{"formula": "Ge7S5Se2", "sg": "C2/m", "xc": "GGA-PBEsol", "remark": "doubtful", "lattice constant a [Å]": 16.65}
{"formula": "Na2MnSnSe4 (sodium manganese tin selenide)", "sg": "I-4", "case": "-2.4% uniaxial strain along [001]", "xc": "GGA-PBEsol", "lattice constant a [Å]": 6.881, "lattice constant c [Å]": 9.412, "density [g/cm³]": 3.991, "mean distance to the nearest neighbour [Å]": 2.591, "shortest distance from Se to its first shell of neighbours [Å]": 2.464, "longest distance from Se to its first shell of neighbours [Å]": 3.003}
{"formula": "MgInF5", "sg": "C2/c", "xc": "r2SCAN meta-GGA", "lattice constant a [Å]": 8.654, "lattice constant b [Å]": 6.370, "lattice constant c [Å]": 7.268, "density [g/cm³]": 4.261, "mean distance to the nearest neighbour [Å]": 1.971, "β of the conventional cell [°]": 114.4}
{"formula": "Sr6Ca6SnSi5", "sg": "P-6", "case": "-0.75% biaxial strain in the (0001) plane", "xc": "r2SCAN meta-GGA", "lattice constant a [Å]": 8.088, "lattice constant c [Å]": 9.808, "density [g/cm³]": 3.064, "mean distance to the nearest neighbour [Å]": 3.172, "shortest distance from Sn to its first shell of neighbours [Å]": 3.171, "longest distance from Sn to its first shell of neighbours [Å]": 3.488}
{"formula": "Pt5GaAs (platinum gallium arsenide)", "sg": "P4/mmm", "xc": "r2SCAN meta-GGA", "lattice constant a [Å]": 3.954, "lattice constant c [Å]": 7.061, "density [g/cm³]": 16.84, "mean distance to the nearest neighbour [Å]": 2.603}
{"formula": "Cu4NiSi2S7", "sg": "C2", "case": "at 6 GPa", "xc": "r2SCAN meta-GGA", "lattice constant a [Å]": 11.38, "lattice constant b [Å]": 5.070, "lattice constant c [Å]": 8.023, "density [g/cm³]": 4.315, "mean distance to the nearest neighbour [Å]": 2.149, "shortest distance from Ni to its first shell of neighbours [Å]": 2.217, "experiment": "Cu4NiSi2S7 (C2): a = 11.544, b = 5.319, c = 8.164 Å (powder X-ray diffraction, on the paper's own axes)"}
{"formula": "Ta2Nb7", "sg": "C2/m", "xc": "r2SCAN meta-GGA", "remark": "doubtful: the k-mesh, or the interpolation on it, may be too coarse", "lattice constant a [Å]": 13.74, "lattice constant b [Å]": 4.659, "lattice constant c [Å]": 5.442}
{"formula": "Ti-Ta-Ru compound Ti5TaRu6", "sg": "Cmmm", "case": "-1% biaxial strain in the (100) plane", "xc": "r2SCAN meta-GGA", "lattice constant a [Å]": 4.405, "lattice constant b [Å]": 12.96, "lattice constant c [Å]": 6.103, "density [g/cm³]": 9.788, "mean distance to the nearest neighbour [Å]": 2.634, "shortest distance from Ru to its first shell of neighbours [Å]": 2.628}
{"formula": "Cu4S3 (copper sulfide)", "sg": "I41/amd", "xc": "r2SCAN meta-GGA", "lattice constant a [Å]": 6.765, "lattice constant c [Å]": 11.68, "density [g/cm³]": 4.355, "mean distance to the nearest neighbour [Å]": 2.179}
{"formula": "MgZnSiAl2", "sg": "I4mm", "xc": "r2SCAN meta-GGA", "lattice constant a [Å]": 4.028, "lattice constant c [Å]": 10.83, "density [g/cm³]": 3.247, "mean distance to the nearest neighbour [Å]": 2.546, "shortest distance from Mg to its first shell of neighbours [Å]": 3.022, "longest distance from Mg to its first shell of neighbours [Å]": 3.508}
{"formula": "BiSbSe2Te", "sg": "R-3m", "xc": "HSE06+D3", "lattice constant a [Å]": 4.156, "lattice constant c [Å]": 59.71, "density [g/cm³]": 6.874, "mean distance to the nearest neighbour [Å]": 2.884}
{"formula": "Cs2NaSbO4", "sg": "I-4", "case": "at 2 GPa", "xc": "HSE06 hybrid DFT", "lattice constant a [Å]": 6.416, "lattice constant c [Å]": 8.096, "density [g/cm³]": 4.729, "mean distance to the nearest neighbour [Å]": 2.225, "shortest distance from O to its first shell of neighbours [Å]": 1.882, "longest distance from O to its first shell of neighbours [Å]": 1.882}
{"formula": "HfTaV2C4 (hafnium tantalum vanadium carbide)", "sg": "C2/m", "case": "+1.5% uniaxial strain along [100]", "xc": "r2SCAN meta-GGA", "lattice constant a [Å]": 10.32, "lattice constant b [Å]": 3.079, "lattice constant c [Å]": 5.347, "density [g/cm³]": 10.12, "mean distance to the nearest neighbour [Å]": 2.142, "shortest distance from Hf to its first shell of neighbours [Å]": 2.247}
{"formula": "Zr3Te2 (zirconium telluride)", "sg": "I4/mmm", "xc": "r2SCAN+D3(BJ)", "lattice constant a [Å]": 3.747, "lattice constant c [Å]": 18.08, "density [g/cm³]": 6.920, "mean distance to the nearest neighbour [Å]": 2.948, "shortest distance from Te to its first shell of neighbours [Å]": 2.928, "longest distance from Te to its first shell of neighbours [Å]": 3.027}
{"formula": "Y2Co5P2 (yttrium cobalt phosphide)", "sg": "P4/mmm", "case": "+1.5% biaxial strain in the (001) plane", "xc": "GGA-PBEsol", "lattice constant a [Å]": 3.893, "lattice constant c [Å]": 8.165, "density [g/cm³]": 7.171, "mean distance to the nearest neighbour [Å]": 2.358, "shortest distance from P to its first shell of neighbours [Å]": 2.144, "longest distance from P to its first shell of neighbours [Å]": 2.144}
{"formula": "Ir-Mn compound IrMn7", "sg": "Fm-3m", "xc": "GGA-PBEsol", "lattice constant a [Å]": 7.042, "density [g/cm³]": 10.97, "mean distance to the nearest neighbour [Å]": 2.490, "shortest distance from Ir to its first shell of neighbours [Å]": 2.490, "longest distance from Ir to its first shell of neighbours [Å]": 2.490}
{"formula": "Ni-Au-Sn compound Ni3Au3Sn2", "sg": "Pm", "xc": "r2SCAN meta-GGA", "lattice constant a [Å]": 5.526, "lattice constant b [Å]": 4.220, "lattice constant c [Å]": 5.595, "density [g/cm³]": 13.24, "mean distance to the nearest neighbour [Å]": 2.619, "β of the conventional cell [°]": 105.1}
{"formula": "C10H2CuF12O4", "sg": "P-1", "case": "at 1 GPa", "xc": "r2SCAN+D3(BJ)", "remark": "doubtful: two programs disagree under rVV10", "lattice constant a [Å]": 5.027, "lattice constant b [Å]": 5.696, "lattice constant c [Å]": 11.26, "change in volume [%]": -7.300, "experiment": "C10H2CuF12O4 (P-1): a = 5.428, b = 5.849 Å (100 K, crystal structure analysis, on the paper's own axes)"}
{"formula": "InAl6BN8", "sg": "P3m1", "xc": "HSE06 hybrid DFT", "lattice constant a [Å]": 3.098, "lattice constant c [Å]": 20.07, "density [g/cm³]": 3.977, "mean distance to the nearest neighbour [Å]": 1.840}
{"formula": "Ca-Rh-Ga compound Ca4RhGa3", "sg": "Pmm2", "xc": "r2SCAN meta-GGA", "lattice constant a [Å]": 4.274, "lattice constant b [Å]": 4.287, "lattice constant c [Å]": 11.04, "density [g/cm³]": 3.880, "mean distance to the nearest neighbour [Å]": 2.810}
{"formula": "Co-Pt-Au-Cu compound Co2Pt4AuCu", "sg": "P4mm", "xc": "GGA-PBEsol", "lattice constant a [Å]": 2.717, "lattice constant c [Å]": 14.96, "density [g/cm³]": 17.42, "mean distance to the nearest neighbour [Å]": 2.614}
{"formula": "HgIn4As4Se", "sg": "R3m", "xc": "r2SCAN meta-GGA", "lattice constant a [Å]": 4.328, "lattice constant c [Å]": 53.16, "density [g/cm³]": 5.999, "mean distance to the nearest neighbour [Å]": 2.624}
{"formula": "LiTaO3 (lithium tantalum oxide)", "sg": "Pnma", "xc": "GGA-PBEsol", "lattice constant a [Å]": 5.072, "lattice constant b [Å]": 8.534, "lattice constant c [Å]": 4.693, "density [g/cm³]": 7.712, "mean distance to the nearest neighbour [Å]": 1.927, "experiment": "LiTaO3 (R3c): density = 7.454 g/cm³"}
{"formula": "Ru-Co-Ir compound Ru4CoIr7", "sg": "C2", "xc": "r2SCAN meta-GGA", "lattice constant a [Å]": 8.890, "lattice constant b [Å]": 8.056, "lattice constant c [Å]": 4.650, "density [g/cm³]": 18.32, "mean distance to the nearest neighbour [Å]": 2.653, "β of the conventional cell [°]": 99.96}